First-principles data

crystal; symmetry; observed; functional; remark; result
PdSr2O3; Immm; density 6.06 g/cm³ (X-ray density, X-ray powder diffraction); HSE06; -; "calculated least direct gap 2.36 eV; calculated band gap with spin-orbit coupling 2.07 eV; density 6.08 g/cm³; energy above competing phases -37 meV/atom"
FeCu2Na3O6; C2/m; -; r²SCAN+U; -; calculated least direct gap 0.18 eV
Ga2SbP; I-42d; -; HSE06; -; "calculated least direct gap 1.58 eV; density 5.01 g/cm³; energy above competing phases 39 meV/atom"
AgCdAlTe3; Cc; -; r²SCANh; -; "calculated least direct gap 1.57 eV; calculated band gap with spin-orbit coupling 1.43 eV; density 5.43 g/cm³; energy above competing phases 21 meV/atom"
Rb2K12Se7; P-6; -; HSE06; -; "calculated least direct gap 2.66 eV; calculated band gap with spin-orbit coupling 2.59 eV"
ZrGeTe3; Pnma; -; r2SCAN; -; calculated least direct gap 0.22 eV
In2TiF6; P-3m1; -; HSE06; -; calculated least direct gap 3.61 eV
Al2Si2O7; P21/c; -; HSE06; -; calculated least direct gap 7.12 eV
BiTlP2Se6; P21/c; band gap 1.27 eV (powder, 295 K, diffuse reflectance); HSE06; -; calculated least direct gap 1.82 eV
CaAu2O4; I41/a; -; r²SCAN+U; -; calculated least direct gap 2.05 eV
SnZnCuAgTe4; I-4; -; HSE06; -; calculated least direct gap 0.66 eV
ordered GaSe0.5S0.5; P3m1; -; HSE06; -; "calculated least direct gap 2.43 eV; calculated band gap with spin-orbit coupling 1.53 eV"
10H-carborundum; P3m1; "SiC (2H wurtzite, P63mc): density 3.2 g/cm³ (single crystal, X-ray density, X-ray diffraction); SiC (cubic, F-43m): smallest direct gap 6.0 eV (300 K)"; HSE06; -; "calculated least direct gap 4.12 eV; density 3.24 g/cm³; energy above competing phases -276 meV/atom"
weberite strontium pyroantimonate; -; -; HSE06; -; calculated least direct gap 3.67 eV
orthorhombic lanthanum titanium trioxide; Pnma; band gap 0.1 eV (300 K, optical conductivity); r²SCANh; -; "calculated least direct gap 1.38 eV; density 6.26 g/cm³; energy above competing phases -43 meV/atom"
InMg2SbN4; Pmn21; -; HSE06; -; calculated least direct gap 2.28 eV
SnCdCs2Te4; I-4; -; HSE06; -; calculated least direct gap 1.80 eV
Ga2Cd4HgSe8; I-4m2; -; HSE06; -; calculated least direct gap 1.50 eV
magnesium hafnate (MgHfO3); R-3; -; HSE06; -; "calculated least direct gap 6.80 eV; calculated band gap with spin-orbit coupling 6.75 eV; density 7.25 g/cm³; energy above competing phases 55 meV/atom"
CuBe2AlTe4; I-42m; -; HSE06+D3; -; "calculated least direct gap 2.38 eV; density 5.42 g/cm³; energy above competing phases 21 meV/atom"
KGdS2; R-3m; KGdS2 (R-3m): band gap 3.76 eV (doped, band edge in photoluminescence excitation); HSE06; -; calculated least direct gap 3.26 eV
Gd2HgO4; C2/m; -; HSE06; -; "calculated least direct gap 3.78 eV; calculated band gap with spin-orbit coupling 3.71 eV"
terbium oxide selenide (Tb2O2Se); P-3m1; -; HSE06; 4f levels left out; calculated least direct gap 3.40 eV
CuCdAlTe3; Cc; -; HSE06; -; "calculated least direct gap 1.73 eV; calculated band gap with spin-orbit coupling 1.53 eV"